Calculated properties

crystal  symmetry  method  remark  result  measured
tetragonal LiCoPdF₆  P4₂nm, #102  DFT (r2SCAN)  -  volume 12 Å³/atom  -
K2Mo3O10  Fmm2  DFT (r2SCAN)  -  net moment 0.0 μB/atom  -
hexagonal (H₃O)CoCl₃  P6₃, #173  DFT (r2SCAN)  -  largest atomic moment 2.60 μB; magnetisation 0.00 T  -
hexagonal Na₂Te  P6₃/mmc, #194  DFT (r2SCAN)  -  volume 28 Å³/atom  Na2Te (Fm-3m): volume 32.42 Å³/atom (diffraction)
triclinic TaS₈  P1, #1  r2SCAN+rVV10  -  net moment 0.0 μB/atom  -
δ-LiV2O5  Cmcm  DFT (r2SCAN)  -  density 3.16 g/cm³; energy above competing phases 37 meV/atom; cohesive energy 5.70 eV/atom  -
orthorhombic CuGe₂O₅(OH)  Pmn2₁, #31  r2SCAN+rVV10  -  density 5.89 g/cm³; energy above competing phases 52 meV/atom; cohesive energy 4.59 eV/atom  -
orthorhombic RbFeF₅  Immm, #71  r2SCAN+U  -  energy of formation -2.5 eV/atom  -
monoclinic RbCuCrF₆  C2, #5  r2SCAN+rVV10  -  net moment 0.0 μB/atom  -
FeCo2Be  Fm-3m  DFT (PBEsol)  -  net moment 1.1 μB/atom  -
Sm2CoGa3  Pmm2  the free ion's multiplets  -  free f ion's effective moment at 300 K 1.6 μB  -
KGa2  Imma  DFT (r2SCAN)  -  volume 24 Å³/atom  -
RbCuS  Cmcm  DFT (PBE)  -  volume 35 Å³/atom  -
tetragonal SmScSi  P4/nmm, #129  DFT (PBE)  4f moments left out  net moment 0.3 μB/atom  -
cubic TlReCl₆  F4̄3m, #216  DFT (r2SCAN)  -  bulk modulus 14 GPa  -
hexagonal Ba₂CrOsO₆  P6₃/mmc, #194  r2SCAN+U  -  energy of formation -2.4 eV/atom  -